HSE06 hybrid DFT gives silver phosphate in I-42m, tetragonal (remark: without LO-TO splitting) a top zone-centre optical mode of 984 cm^-1. GGA-PBEsol gives Al5P2AsSb2 in R3m (remark: without LO-TO splitting) a top zone-centre optical mode of 437 cm^-1. GGA-PBEsol gives ordered BeCdSe₁.₅S₀.₅ in Cm, monoclinic (at the lattice parameters of Be₂Zn₂Se₃S) (remark: without LO-TO splitting) a top zone-centre optical mode of 591 cm^-1. GFN1-xTB (tight binding) gives Al6P3SbAs2 in Cm (on the lattice of Ga6P3SbAs2) (remark: without LO-TO splitting) a top zone-centre optical mode of 366 cm^-1. PET-OMat-S (machine-learned potential) predicts that NaGeAs in P3m1, trigonal (remark: without LO-TO splitting) has a top zone-centre optical mode of 253 cm^-1. GGA-PBEsol gives Gd4P3Sb in Cmmm (remark: without LO-TO splitting) a top zone-centre optical mode of 280 cm^-1. GGA-PBEsol gives Ta2Nb7 in C2/m (remark: without LO-TO splitting) a top zone-centre optical mode of 203 cm^-1. HSEsol gives delafossite silver indium oxide in R-3m, rhombohedral (remark: without LO-TO splitting) a top zone-centre optical mode of 638 cm^-1. As measured, it has a highest zone-centre phonon of 614 cm⁻¹ (3-layer polytype, powder, Raman). r2SCAN meta-GGA predicts that RhTeS₂ in C2/m, monoclinic (+2.4% biaxial strain in (001), no Poisson relaxation) (remark: without LO-TO splitting) has a top zone-centre optical mode of 342 cm^-1. r2SCAN meta-GGA predicts that ScBiSbInO6 in R3 (at 6 GPa) (remark: without LO-TO splitting) has a top zone-centre optical mode of 696 cm^-1. HSE12 predicts that CdSe in Fm-3m (-1% biaxial strain in the (001) plane) (remark: without LO-TO splitting) has a top zone-centre optical mode of 100 cm^-1. As measured, unstrained CdSe (P63mc) has a zone-centre TO phonon of 170 cm⁻¹. PET-OMat-S (machine-learned potential) gives RbAgSnCl₆ in P312, trigonal (at the lattice parameters of CsAgSnCl₆) (remark: without LO-TO splitting) a top zone-centre optical mode of 269 cm^-1.